Benchmark for PuAs (Fm-3m)

Lattice constant a. Calculations give 5.744 Å with DFT (PBEsol). In the lab it is 5.855 Å (NaCl type, X-ray diffraction), 5.86 Å (NaCl type), 5.856 Å (NaCl type) and 5.861 Å (NaCl type).

Net moment. Calculations give 2.485 μB/atom with LDA (VWN), 2.479 μB/atom with DFT (PBEsol), 2.5 μB/atom with BEEF-vdW, 2.396 μB/atom with r2SCAN+SOC, 2.5 μB/atom with HSE12s, 2.264 μB/atom with PBEsol+SOC, 2.498 μB/atom with MS1, 2.494 μB/atom with rMS-RPBEl, 2.495 μB/atom with r2SCAN meta-GGA, 0 μB/atom with r2SCAN+rVV10, 2.5 μB/atom with HSE06 hybrid DFT, 2.494 μB/atom with r2SCAN-L and 2.472 μB/atom with DFT-LDA. In the lab it is 0.335 μB (saturation moment per atom) and 0.175 μB (saturation moment per atom).

Bulk modulus. Calculations give 68.1 GPa with r2SCAN+rVV10, 85.78 GPa with DFT (PBEsol), 90.43 GPa with DFT-LDA and 71.93 GPa with MACE-MPA-0 (machine-learned potential). Measurements give 69 GPa.

Density. Calculations give 10.19 g/cm³ with r2SCAN+rVV10, 11.18 g/cm³ with DFT (PBEsol) and 10 g/cm³ with r2SCAN meta-GGA. Experiment gives 10.39 g/cm³ (NaCl type, X-ray density, X-ray diffraction).